Calculated properties

According to PET-MAD-S 1.6 (machine-learned potential), Pt3Ag5 in Cmmm has an average volume per atom of 16.4 Å³/atom. At the r²SCAN+rVV10 level, C30H12O4 in P-1 (at a pressure of 2 GPa) shows a calculated minimum vertical band gap of 1.473 eV. Experimentally, C30H12O4 (P-1) has an optical gap of 2.2 eV (film, UV-vis absorption onset). At the MS-B86bl level, Pb3CdS4 in P4/mmm shows an average volume per atom of 25.6 Å³/atom. According to PBEsol+DMFT, TlMnF3 in Pm-3m has a calculated band gap of 5.02 eV. According to r²SCAN+SOC, ordered MgZnHf0.5Ti0.5Ir in P-4m2 has a near-Fermi-level density of states (DOS, window half-width ≈ 0.2 eV) of 0.614 states/eV per atom. According to SCAN+rVV10, Mg2WMoN4 in P-6m2 has an average volume per atom of 9.6 Å³/atom. At the HSE06 hybrid DFT level, TaCoNiGa in F-43m (same cell size and shape as TaCoNiAl) shows a calculated band gap of 0.00 eV. At the r2SCAN meta-GGA level, Cs4PtO4 in C2/m (+3% biaxial strain in the (001) plane, other dimensions held) shows an average nearest-neighbor distance of 2.407 Å, a shortest O–X distance (X in the first shell) of 1.953 Å and a longest O–X distance (X = first-shell neighbor) of 1.953 Å. At the r2SCAN meta-GGA level, In2GaPSb2 in I-4m2 shows an elastic stiffness constant C44 of 37.99 GPa, a ν_VRH of 0.268, an empirically predicted hardness HV of 4.472 GPa, a polycrystalline longitudinal elastic wave velocity vl of 4.189 km/s, an aggregate shear-wave velocity VS of 2.357 km/s and a θD^el of 251.8 K. At the r2SCAN meta-GGA level, MgHfNi4 in F-43m ((001) in-plane biaxial strain of -3.6%, no out-of-plane cell relaxation) shows an average nearest-neighbor distance of 2.433 Å, a shortest Mg–X distance (X in the first shell) of 2.713 Å and a longest Mg–X distance (X = first-shell neighbor) of 2.862 Å. According to r2SCAN meta-GGA, Magnéli phase V9O17 (under biaxial strain of +0.75% in the (001) plane) has a net magnetization of 0.42 μ_B/atom. According to TM, LiVPtHg in F-43m has a hole conductivity effective mass (directional harmonic mean) of 0.318 m_0.